Computed values

rock-salt ZrN in Fm-3m was studied in GGA-PBEsol, where its volume equals 11.8 Å^3/atom. Measurements on it find a volume of 11.99 Å³/atom (diffraction).
SnGeS2 in Pmn21 was studied in rev-vdW-DF2, where its volume equals 22.7 Å^3/atom.
Within GGA-PBEsol, Lu<sub>2</sub>Pd<sub>2</sub>Pb in P4/mbm is found to have a volume of 20.9 Å^3/atom. Experiment gives Lu2Pd2Pb (P4/mbm) a volume of 21.07 Å³/atom (diffraction).
Ni<sub>8</sub>In<sub>3</sub>Bi in P-6m2 (under an applied pressure of 3 GPa) was studied in SevenNet-0 (machine-learned potential), where its volume equals 14.2 Å^3/atom.
Within PBE+U, EuRhAs<sub>2</sub> in Pnma is found to have a volume of 21.8 Å^3/atom.
W<sub>3</sub>MoGeSi<sub>7</sub> in Amm2 was studied in GGA-PBE, where its volume equals 13.9 Å^3/atom.
CdZnSSe in P3m1 (+1.2% biaxial strain in the (0001) plane) was studied in SevenNet-0 (machine-learned potential), where its volume equals 25.2 Å^3/atom.
Within GGA-PBEsol, fluorite-type AuGa<sub>2</sub> is found to have a volume of 18.9 Å^3/atom. In experiments on AuGa2 (Fm-3m), the volume is 18.57 Å³/atom (diffraction).
Within SevenNet-l3i5 (machine-learned potential), Sn<sub>2</sub>Pb<sub>3</sub>Si<sub>3</sub> in P3m1 is found to have a volume of 32.9 Å^3/atom.
Within r²SCAN, YSc<sub>2</sub>InN<sub>4</sub> in P2/m is found to have a volume of 12.6 Å^3/atom.
Within rev-vdW-DF2, LuZnTlC<sub>2</sub> in P-4m2 is found to have a volume of 18.1 Å^3/atom.
Within MACE-MPA-0+D3(BJ) (machine-learned potential), GaAlO3 in R-3c is found to have a volume of 9.3 Å^3/atom.